1. Li3VO4 (lithium vanadium oxide) (space group Cmcm): r2SCAN+U cell volume per atom 10.9 Å³ per atom [experiment: Li3VO4 (Pmn21): volume 10.65 Å³/atom (diffraction)]
2. TaNSe (space group R-3m): r2SCAN+rVV10 cell volume per atom 16.5 Å³ per atom
3. AgIrF7 (silver iridium fluoride) (space group C2): r²SCAN cell volume per atom 16.5 Å³ per atom [experiment: AgIrF7 (Pnma): volume 15.35 Å³/atom (diffraction)]
4. O4N3H9S2 (space group P1): r²SCAN cell volume per atom 10.4 Å³ per atom